Calculated properties

1. La2Rh2In3 (C2/m): DFT (r2SCAN) unscreened plasma energy of free electrons 3.47 eV, least unscreened plasma energy over polarisations 2.96 eV, lowest plasmon 12.08 eV, sunlight absorbed by an opaque piece 44 %, daylight through a 10 nm film 23 %, width of hyperbolic range 0.00 eV
2. monoclinic La₆Si₂Te₃S (C2/m, monoclinic): r²SCAN+rVV10 unscreened plasma energy of free electrons 3.10 eV, least unscreened plasma energy over polarisations 2.66 eV, lowest plasmon 13.67 eV, sunlight absorbed by an opaque piece 66 %, daylight through a 10 nm film 52 %, width of hyperbolic range 0.00 eV
3. tetragonal SrAu₄Ge₃ (P4/mmm, tetragonal): DFT (r2SCAN) unscreened plasma energy of free electrons 5.38 eV, least unscreened plasma energy over polarisations 4.42 eV, lowest plasmon 12.82 eV, plasmonic quality −ε1/ε2 at 633 nm 0.04, sunlight absorbed by an opaque piece 39 %, daylight through a 10 nm film 25 %
4. monoclinic CaAu₂Zn₃ (C2/m, monoclinic): DFT (r2SCAN) unscreened plasma energy of free electrons 4.89 eV, least unscreened plasma energy over polarisations 3.49 eV, lowest plasmon 10.66 eV, plasmonic quality −ε1/ε2 at 633 nm 1.2, sunlight absorbed by an opaque piece 24 %, daylight through a 10 nm film 31 %
5. V5Cr4Rh (P4/mmm): DFT (r2SCAN) unscreened plasma energy of free electrons 4.06 eV, least unscreened plasma energy over polarisations 3.15 eV, lowest plasmon 10.42 eV, sunlight absorbed by an opaque piece 40 %, daylight through a 10 nm film 13 %, width of hyperbolic range 0.00 eV
6. rhombohedral Pd (R-3m, rhombohedral): DFT (r2SCAN) unscreened plasma energy of free electrons 6.16 eV, least unscreened plasma energy over polarisations 5.52 eV, lowest plasmon 7.89 eV, plasmonic quality −ε1/ε2 at 633 nm 0.74, sunlight absorbed by an opaque piece 26 %, daylight through a 10 nm film 21 %; vs measured: Pd (Fm-3m): plasma energy 5.46 eV (Drude fit by eye to infrared optical constants)
7. orthorhombic NbVNi₆ (Pmm2, orthorhombic): DFT (r2SCAN) unscreened plasma energy of free electrons 3.12 eV, least unscreened plasma energy over polarisations 2.55 eV, lowest plasmon 10.08 eV, sunlight absorbed by an opaque piece 37 %, daylight through a 10 nm film 10 %, width of hyperbolic range 0.00 eV
8. tetragonal LaMgCuGa₂ (I-4m2, tetragonal): DFT (r2SCAN) unscreened plasma energy of free electrons 4.97 eV, least unscreened plasma energy over polarisations 4.66 eV, lowest plasmon 12.92 eV, plasmonic quality −ε1/ε2 at 633 nm 0.18, sunlight absorbed by an opaque piece 42 %, daylight through a 10 nm film 30 %
9. orthorhombic ordered CaIn₁.₅Ga₀.₅ (Pmm2, orthorhombic): DFT (r2SCAN) unscreened plasma energy of free electrons 5.67 eV, least unscreened plasma energy over polarisations 4.77 eV, lowest plasmon 12.05 eV, plasmonic quality −ε1/ε2 at 633 nm 0.44, sunlight absorbed by an opaque piece 35 %, daylight through a 10 nm film 25 %
10. trigonal V₂W (P-3m1, trigonal): DFT (r2SCAN) unscreened plasma energy of free electrons 6.18 eV, lowest plasmon 10.96 eV, sunlight absorbed by an opaque piece 36 %, daylight through a 10 nm film 18 %, width of hyperbolic range 0.00 eV, mean interband ε2 from 800 to 2500 nm 37
11. ScPtCu2 (Pmmn): DFT (r2SCAN) unscreened plasma energy of free electrons 4.68 eV, least unscreened plasma energy over polarisations 4.06 eV, lowest plasmon 13.10 eV, sunlight absorbed by an opaque piece 45 %, daylight through a 10 nm film 25 %, width of hyperbolic range 0.00 eV
12. CoPd2Te6 (P-31m): r²SCAN+rVV10 unscreened plasma energy of free electrons 4.35 eV, least unscreened plasma energy over polarisations 3.83 eV, lowest plasmon 18.20 eV, plasmonic quality −ε1/ε2 at 633 nm 0.39, sunlight absorbed by an opaque piece 35 %, daylight through a 10 nm film 22 %